Computed values

Al2O3 (alumina) (R3m, No. 160), P-on-O substitution (P_O) (site 2 of 3), 1-in-21 replacement
functional: DFT (PBEsol)
calculated widest gap near the Fermi level: 1.436 eV
calculated gap between filled and empty levels: 0.197 eV
measured: undoped Al2O3 (phase not stated): band gap 9.0 eV

Al2InP2As (P3m1, No. 156)
functional: r2SCAN0
calculated widest gap near the Fermi level: 2.302 eV
calculated gap between filled and empty levels: 2.302 eV

4H-silicon carbide, B-on-C substitution (B_C) (site 1 of 2), 1-in-16 replacement
functional: SCAN
calculated widest gap near the Fermi level: 1.825 eV
calculated gap between filled and empty levels: 0.000 eV
measured: undoped SiC (4H polytype, P63mc): band gap 3.26 eV

SiSn (F-43m, No. 216)
functional: hybrid DFT (HSE06)
calculated widest gap near the Fermi level: 1.116 eV
calculated gap between filled and empty levels: 1.116 eV

SnGeO4 (P-421m, No. 113), neutral Sn vacancy defect (Vac_Sn), calculated in a cell of 24 atoms
functional: hybrid DFT (HSE06)
remark: doubtful
calculated widest gap near the Fermi level: 0.967 eV

indium gallium aluminum oxide (In2GaAlO6) (P-6m2, No. 187)
functional: mBJ
calculated widest gap near the Fermi level: 3.599 eV
calculated gap between filled and empty levels: 3.599 eV

KRbBrI (R3m, No. 160)
functional: DFT-LDA
calculated widest gap near the Fermi level: 3.663 eV
calculated gap between filled and empty levels: 3.663 eV

Cd4Se3Te (P3m1, No. 156), neutral Te vacancy defect (Vac_Te), calculated in a cell of 32 atoms
functional: HSE06@PBE
calculated widest gap near the Fermi level: 1.171 eV
calculated gap between filled and empty levels: 1.171 eV

β-Si3N4 (P63/m), C substituting for N (site 1 of 2), 1 in 24
functional: PBE0@PBE
remark: doubtful
calculated widest gap near the Fermi level: 2.989 eV
measured: undoped Si3N4 (amorphous): band gap 5.0 eV (stoichiometric)

ReO3-type aluminum fluoride
functional: DFT (PBEsol)
calculated widest gap near the Fermi level: 7.258 eV
calculated gap between filled and empty levels: 7.258 eV
measured: AlF3 (R-3c): band gap 11.0 eV (approximate value)

InYSSe2, Ca-on-Y substitution (Ca_Y) in a sheet, with 25% calcium
functional: HSEsol
calculated widest gap near the Fermi level: 2.140 eV
calculated gap between filled and empty levels: 0.000 eV

mercury zinc tin phosphide (HgZn2Sn3P6) (P-4m2, No. 115)
functional: DFT (r2SCAN)
calculated widest gap near the Fermi level: 0.291 eV
calculated gap between filled and empty levels: 0.291 eV

gallium aluminum arsenide (Ga2AlAs3) (P3m1, No. 156)
functional: vdW-DF
calculated widest gap near the Fermi level: 0.587 eV
calculated gap between filled and empty levels: 0.587 eV

cesium lutetium sulfide (CsLuS2) (P63/mmc, No. 194), neutral S vacancy defect (Vac_S), calculated in a cell of 32 atoms
functional: hybrid DFT (HSE06)
calculated widest gap near the Fermi level: 1.492 eV
calculated gap between filled and empty levels: 0.000 eV

argutite (germanium dioxide)
functional: HSE06@PBE
calculated widest gap near the Fermi level: 3.429 eV
calculated gap between filled and empty levels: 3.429 eV
measured: band gap 4.68 eV (rutile, 10 K, optical absorption)

CdZnS2 (P3m1)
functional: DFT (PBEsol)
calculated widest gap near the Fermi level: 1.316 eV
calculated gap between filled and empty levels: 1.316 eV